First-principles data

[DFT-PBEsol] cubic CaTiO3 (space group Pm-3m), at 1.5 GPa: lowest optical phonon at the zone centre (negative if imaginary) = -130.5 cm⁻¹
[PET-MAD-S 1.6 (machine-learned potential)] tantalum niobium antimonide TaNb5Sb6 (space group No. 8): lowest optical phonon at the zone centre (negative if imaginary) = 59.58 cm⁻¹
[Tersoff (force field)] ordered Ge0.3Si0.7 (space group No. 8), +2.4% strain along the [100] axis, no transverse cell relaxation: energy relative to the unstrained cell = 6.461 meV/atom, uniaxial stress, positive in tension = 4.083 GPa
[Stillinger-Weber (force field)] cadmium sulfide CdS (space group No. 160), R3m starting geometry (form 2): volume = 24.8 Å³ per atom [measured: CdS (F-43m): volume 24.81 Å³/atom (diffraction)]
[DFT (LDA)] osbornite (TiN): density of states within about 0.2 eV of the Fermi level = 0.391 states/eV per atom, mean Fermi velocity = 7.482 10⁵ m/s, shear modulus (Hill average) = 213.2 GPa, Young's modulus (Hill average) = 523.7 GPa, elastic constant C11 = 693.2 GPa, elastic constant C12 = 134.8 GPa [measured: shear modulus 192 GPa (cubic), Young's modulus 440 GPa, C11 625 GPa (cubic), C12 165 GPa (cubic)]
[DFT-PBE] GeSi2 (space group No. 15), (001)-plane biaxial strain: -2.4%: mean electron mass = 0.25 electron masses
[DFT-PBEsol] tantalum vanadium oxide TaVO5 (space group No. 107), at 8 gigapascals: computed band gap = 0.27 eV
[rev-vdW-DF2] TaReS2Se2 (space group No. 187): density = 8.435 g/cm³, mean distance to the nearest neighbour = 2.501 Å, lattice constant a = 3.328 Å, lattice constant c = 12.09 Å, mean distance from the Re site to its 6 nearest neighbours = 2.525 Å
[DFT-PBE] Sr2PbTiO6 (space group P4mm) (remark: doubtful: it includes the strain energy of another functional's geometry): energy relative to the P4/mmm structure = -41.55 meV/atom
[DFT-PBEsol] palladium aluminum iodide Pd5AlI2, 2D sheet, uniaxially strained in-plane by -1.5%, normal to a shortest lattice vector (remark: doubtful): density of states within about 0.2 eV of the Fermi level = 0.398 states/eV per atom
[DFT-PBE] cubic CsO4Cl (space group F-43m), +2.4% biaxial strain in the (001) plane, other dimensions held: mean distance to the nearest neighbour = 1.791 Å, shortest distance from Cs to its first shell of neighbours = 3.412 Å, longest distance from Cs to its first shell of neighbours = 3.503 Å
[DFT-PBEsol] zinc indium oxide ZnIn2O4 (space group No. 139), fixed ZnLa2O4 cell: density of states within about 0.2 eV of the Fermi level = 0.135 states/eV per atom
[SevenNet-0 (machine-learned potential)] Co3NiSiSn (space group No. 156) (remark: without LO-TO splitting): top optical phonon = 295 cm⁻¹
[PBE+SOC] In4Te2SeS (space group No. 6): computed smallest direct gap = 0.956 eV
[DFT-PBEsol] titanium tungsten nitride TiWN2 (space group No. 187): density = 11.07 g/cm³, mean distance to the nearest neighbour = 2.139 Å, lattice constant a = 2.843 Å, lattice constant c = 5.565 Å, mean distance from the W site to its 6 nearest neighbours = 2.127 Å
[DFT-PBE] SiSn (space group P63mc): energy relative to the R-3m structure = -80.94 meV/atom
[PET-MAD-S 1.6 (machine-learned potential)] InAlSbAs (space group No. 25): volume = 28.7 Å³ per atom
[CHGNet 0.3.0 (machine-learned potential)] indium niobium sulfide InNbS4 (space group No. 65), at 8 gigapascals: volume = 20.9 Å³ per atom
[SevenNet-l3i5 (machine-learned potential)] Zr3Si5C8 (space group No. 156), +1% axial strain in the [0001] direction: energy relative to the unstrained cell = 0.938 meV/atom, uniaxial stress, positive in tension = 2.337 GPa
[GW (G₀W₀@PBE)] rhombohedral KAsF6 (space group R-3): computed band gap = 9.72 eV
[MACE-MPA-0 (machine-learned potential)] ZrNb5CN5 (space group No. 99), +1.6% strain along the [001] axis, no transverse cell relaxation: energy relative to the unstrained cell = 3.416 meV/atom, uniaxial stress, positive in tension = 5.720 GPa
[WC] Ca4SbBiO (space group No. 107) (remark: doubtful: it includes the strain energy of another functional's geometry): energy of formation = -1.63 eV per atom
[DFT-PBE] lutetium scandium tantalum oxide LuScTa2O8 (space group No. 3), -1% axial strain in the [001] direction: computed smallest direct gap = 4.139 eV
[DFT (LDA)] AlBAs2 (space group No. 160), -1.5% axial strain in the [0001] direction: mean transverse strain = 0.338 %